compound & space group & system & expt. & theory & remark & result \\
\hline
Nb₂Se₅ & Pbam & - & - & DFT-r2SCAN & - & mean atomic volume 30 Å³/atom \\
rutile GeO2 & P42/mnm & - & band gap 4.68 eV (rutile, 10 K, optical absorption) & DFT (LDA) & - & theoretical minimum direct energy gap 1.661 eV \\
MnZrO₃ & R3c & - & - & SevenNet-0 (machine-learned potential) & without LO-TO splitting & highest phonon wavenumber at q = 0 (without LO–TO splitting) 681 1/cm \\
Ba₂AgSb & Fm-3m & +1% biaxial strain in the (110) plane & - & DFT-r2SCAN & without LO-TO splitting & highest phonon wavenumber at q = 0 (without LO–TO splitting) 92 1/cm \\
rutile-type zinc fluoride & - & +2.4% biaxial strain in the (001) plane, other dimensions held & - & DFT (LDA) & - & conduction-band effective mass 0.42 m₀ \\
CsLiCrO₄ (cesium lithium chromate) & F-43m & - & - & PBE+U & - & lowest Γ-point phonon frequency excluding acoustic modes (imaginary reported as negative) -42.31 1/cm \\
AlSbO4 & P3121 & at 1.5 GPa & - & DFT-PBE & - & conduction-band effective mass 0.48 m₀ \\
TiSiO₄ (titanium orthosilicate) & F-43m & - & - & DFT-PBEsol & - & arithmetic mean of the Voigt and Reuss shear moduli 25.87 GPa; E_Hill 72.28 GPa; elastic modulus C11 139.9 GPa; elastic modulus C12 105.5 GPa; elastic modulus C44 34.07 GPa \\
NaGaO₂ (sodium gallate) & P4/mmm & - & - & DFT-PBE & - & formation energy -1.3 eV atom⁻¹ \\
WTaSe₂Te₂ & P-6m2 & +0.8% uniaxial strain along [1-100] & - & rev-vdW-DF2 & - & average DOS within approximately ±0.2 eV of the Fermi level 0.547 states/eV per atom; E(ε) − E(0) 0.542 meV atom⁻¹; uniaxial stress (tension positive) 1.048 GPa \\
PtCuAl & F-43m & - & - & DFT-PBE & - & lowest Γ-point phonon frequency excluding acoustic modes (imaginary reported as negative) 158.5 1/cm \\
Ni2VP2O9 & I4cm & - & - & PBE+U & - & formation energy -2.3 eV atom⁻¹ \\
Ni₄PtSi₃ & R3 & - & - & DFT-PBEsol & - & average DOS within approximately ±0.2 eV of the Fermi level 0.489 states/eV per atom \\
InAlTe₃ & P6₃/mmc & - & - & revPBE+D3(BJ) & - & formation energy -0.1 eV atom⁻¹ \\
BN (boron nitride) & P-6m2 & started as WC type & - & rev-vdW-DF2 & - & average DOS within approximately ±0.2 eV of the Fermi level 0.219 states/eV per atom; average electron speed at the Fermi level 8.609 10⁵ m/s; total energy with respect to the P-6m2 structure 2536 meV atom⁻¹ \\
CaZn₂P₂ & P-3m1 & -3% uniaxial strain along [0001] & unstrained CaZn2P2 (P-3m1): volume 19.31 Å³/atom (diffraction) & DFT-PBEsol & - & mean atomic volume 18 Å³/atom \\
Zr₃NbC₄ & Pm-3m & - & - & PET-OMat-S (machine-learned potential) & - & mean atomic volume 13 Å³/atom \\
NiAgCu₄Al₂ & R3m & - & - & RPBE & - & average DOS within approximately ±0.2 eV of the Fermi level 0.305 states/eV per atom \\
Ba₂CrOF₆ & Cc & - & - & PBE+U & - & lattice constant a 11.55 Å; unit-cell parameter b 9.396 Å; c-axis lattice parameter 7.080 Å; conventional-cell β 125.3 degrees \\
perovskite-type Sc₃InB & - & at 6 GPa & Sc3InB (Pm-3m) at ambient pressure: volume 18.96 Å³/atom (diffraction) & AM05 & - & mean atomic volume 19 Å³/atom \\
ordered Si₀.₅Sn₀.₅ & P-3m1 & - & - & DFT-PBEsol & - & mean atomic volume 27 Å³/atom \\
trigonal selenium & - & at 1 GPa & Se (P3121) at ambient pressure: volume 26.10 Å³/atom (diffraction) & MACE-MPA-0 (machine-learned potential) & - & mean atomic volume 30 Å³/atom \\
SnSiGe₈C₂ & Cm & +1.6% biaxial strain in the (010) plane, other dimensions held & - & PBE+D3(BJ) & - & average DOS within approximately ±0.4 eV of the Fermi level 0.105 states/eV per atom \\
rocksalt ZrSe & Fm-3m & - & - & PBEsol+SOC & - & theoretical electronic band gap 0.0 eV \\
CuTi & Cmcm & - & - & PET-MAD-S 1.6 (machine-learned potential) & doubtful: it relaxed to a cell whose proportions differ from the given one's by over 8%; without LO-TO splitting & highest phonon wavenumber at q = 0 (without LO–TO splitting) 258 1/cm \\
KRbCr₂O₃ & R-3m & - & - & CHGNet 0.3.0 (machine-learned potential) & without LO-TO splitting & highest phonon wavenumber at q = 0 (without LO–TO splitting) 527 1/cm \\
CuPt-ordered GaAs₀.₅Sb₀.₅ & R3m & -0.75% biaxial strain in the (0001) plane & - & DFT-PBEsol & - & average DOS within approximately ±0.2 eV of the Fermi level 0.025 states/eV per atom; E(ε) − E(0) 1.327 meV atom⁻¹; ⟨σ∥⟩ (tension positive) -1.009 GPa \\
TiAl (titanium aluminide) & P-6m2 & +3% biaxial strain in the (0001) plane, other dimensions held & - & DFT-PBEsol & - & average DOS within approximately ±0.2 eV of the Fermi level 1.362 states/eV per atom; average electron speed at the Fermi level 2.837 10⁵ m/s; E(ε) − E(0) 21.85 meV atom⁻¹; ⟨σ∥⟩ (tension positive) 6.374 GPa \\
TiPtSi₂ & Pmn2₁ & - & - & DFT-PBEsol & - & mean atomic volume 14 Å³/atom \\
CoTiF₆ & Fm-3m & -4.5% biaxial strain in the (001) plane & - & DFT-PBEsol & not the ground state & mean atomic volume 13 Å³/atom \\
Co₃Cu₃Ni₂ & Pmm2 & - & - & LAK & - & net magnetization 0.9 μB/atom \\
bct Sn & I4/mmm & - & Sn (I41/amd): Debye temperature 200 K (low-temperature value) & DFT-r2SCAN & - & Debye temperature derived from elastic moduli 137.6 K \\